DFT results

When AlBa2 (C2/m, no. 12) is calculated with DFT-r2SCAN, the mean atomic volume is 49 Å^3/atom. We ran DFT-r2SCAN on the Li_Mg defect in magnesium ditelluride (MgTe2) (Pnnm, no. 58) (substituted fraction x = 1/16) and found that its unit cell dimension a is 5.815 Å, its lattice parameter b is 7.143 Å, its c-axis lattice parameter is 4.389 Å, its ⟨d⟩ from the doped site to its 6 NNs is 2.942 Å and its ΔV_atom/V_atom is -0.527 %. We ran DFT-PBEsol on the InCuY4(001) surface (P21/m, no. 11) (8.4 Å thick) and found that its calculated energy gap is 0.0 eV. When Sc3Y3P2As3Sb (Cm, no. 8) is calculated with r2SCAN+SOC (remark: doubtful: it includes the strain energy of another functional's geometry), the alloy formation enthalpy from the C2/m parent compounds Sc6P2As3Sb and Y6P2As3Sb is 29.21 meV per atom. We ran DFT-r2SCAN on the RuAs3(001) surface (P-1, no. 2) (11.6 Å thick) and found that its mean nearest-neighbour distance is 2.394 Å, its slab thickness between the outermost nuclei is 11.01 Å and its shortest interatomic distance is 2.335 Å. When the Mn_Cr defect in IrCrTi2 (P4/mmm, no. 123) (doped with 25% manganese) is calculated with DFT-r2SCAN, the density of states N(E) averaged over approximately EF ± 0.4 eV is 0.531 states/eV per atom and the electron spin polarization in an energy window around EF is -63.32 %. When a freestanding sheet of CoSeBr (C2/m, no. 12) (layer number N = 1) is calculated with DFT (LDA), the calculated energy gap is 0.6 eV. When selenium trioxide (SeO3) (R-3c, no. 167) is calculated with DFT-PBEsol, the electron effective mass is 0.37 mₑ. We ran PET-OMAD-S (machine-learned potential) on ZnCuCsSe2 (Cmme, no. 67) and found that its bulk modulus B0 is 24 GPa. We ran DFT-HSE06 on AgAs2 (P21/c, no. 14) and found that its calculated energy gap is 1.0 eV. We ran TASK on the Sc_Hf defect in hafnium dioxide (HfO2) (Pca21, no. 29) (substituted fraction x = 1/8) and found that its net spin magnetization integrated over the cell is 0.997 μ_B and its largest local spin magnetic moment μ_spin is 0.411 μ_B. When the v_Rh^{0} defect in RhIr2Fe (Pmm2, no. 25) (supercell of 32 atoms) is calculated with DFT-PBEsol (remark: not the ground state), the density of states N(E) averaged over approximately EF ± 0.4 eV is 1.165 states/eV per atom, the electron spin polarization in an energy window around EF is -6.06 %, the net spin magnetization integrated over the cell is 18.91 μ_B and the largest local spin magnetic moment μ_spin is 2.544 μ_B. When CaKSbI6 (P312, no. 149) is calculated with AM05, the directional harmonic mean hole mass ⟨1/mh*⟩⁻¹ is 3.567 mₑ. We ran DFT-r2SCAN on the Si5C3(11-20) surface (P3m1, no. 156) (6.3 Å thick) and found that its surface formation energy is 1.5 J/m2. We ran DFT-HSE06 on the (0001) surface of YF3 (P-3c1) (3.5 Å film) and found that its EA is 1.7 eV. We ran DFT-r2SCAN on C54 titanium digermanide and found that its density is 6.756 g/cm³, its mean nearest-neighbour distance is 2.619 Å, its unit cell dimension a is 5.036 Å, its lattice parameter b is 8.622 Å, its c-axis lattice parameter is 8.745 Å and its average nearest-neighbor distance around Ge (CN = 10) is 2.785 Å. As measured, it has a density of 6.69 g/cm³ (TiSi2 type, X-ray) and a = 8.618, b = 5.037, c = 8.796 Å (powder XRD, on the paper's own axes).